trigonal Mn2Na4O12Ti3 (P-3)
functional: r²SCAN
largest on-site spin moment: 2.700 μ_B

monoclinic GeMg2N4Si (Pc), +0.75% uniaxial deformation along [010]
functional: PBE
reciprocal of the direction-averaged inverse hole effective mass: 1.681 m_0
strain-induced change in total energy: 0.436 meV/atom
uniaxial stress (tension positive): 1.700 GPa

orthorhombic BiNbO4 (Pnna), shear strain of +4.5% between the [100] and [010] directions
functional: PBEsol
reciprocal of the direction-averaged inverse hole effective mass: 2.525 m_0
strain-induced change in total energy: 2.357 meV/atom
shear stress component: 1.254 GPa

orthorhombic C2MoSi (Ima2)
functional: LDA
calculated band-gap energy: 0.00 eV

trigonal C2NbSi (P3m1)
functional: PBEsol
elastic constant C33: 385.5 GPa
elastic constant C44: 34.11 GPa
Poisson's ratio from the Hill-averaged bulk and shear moduli: 0.343
longitudinal wave speed cL in a polycrystal: 7.770 km/s
transverse sound velocity vt of the polycrystalline aggregate: 3.796 km/s
ΘD (elastic): 553.1 K

BiSbSe3, freestanding sheet
functional: WC
calculated band-gap energy: 0.72 eV

ScGaO3 (C2/m), on the lattice of InGaO3
functional: PBEsol
remark: doubtful
reciprocal of the direction-averaged inverse hole effective mass: 1.428 m_0

monoclinic PtReS4 (P2/m)
functional: rev-vdW-DF2
volume: 18.0 Å^3/atom

monoclinic AsNb2O10Ta (Pm), -3% uniaxial deformation along [010]
functional: PBEsol
strain-induced change in total energy: 8.385 meV/atom
uniaxial stress (tension positive): -6.606 GPa

zinc-blende AlN
functional: LDA+SOC
calculated lowest direct band-gap energy E_dir: 4.170 eV
experimental value: AlN (F-43m): smallest direct gap = 5.93 eV (film, spectroscopic ellipsometry)

MgCd2ZnS4 (P3m1)
functional: r²SCAN
unit cell dimension a: 4.029 Å
unit-cell edge length c: 13.22 Å
volumetric mass density: 3.957 g cm⁻³
⟨dNN⟩: 2.440 Å
d_min(Zn–first shell): 2.333 Å
maximum distance from Zn to its first-shell neighbors: 2.425 Å

cubic F6KRbRh (F-43m), +0.75% uniaxial deformation along [001]
functional: PBEsol
magnetization M: 0.11 μB per atom

Sn3S2Se (C2/m), Immm order
functional: SevenNet-0 (machine-learned potential)
volume: 26.0 Å^3/atom

LuNi2Si2 (I4/mmm), -1% biaxial strain in the (001) plane
functional: r²SCAN
near-Fermi-level density of states (DOS, window half-width ≈ 0.2 eV): 0.597 states/eV per atom
strain-induced change in total energy: 2.288 meV/atom
avg. in-plane stress (+ = tension): -2.293 GPa

monoclinic ordered Hf0.125Ti0.875N (P2/m)
functional: LAK
near-Fermi-level density of states (DOS, window half-width ≈ 0.4 eV): 0.385 states/eV per atom

AlAsS2Se2 (P-4), -2% uniaxial strain along [110]
functional: PET-OMat-S+D3(BJ) (machine-learned potential)
volume: 26.0 Å^3/atom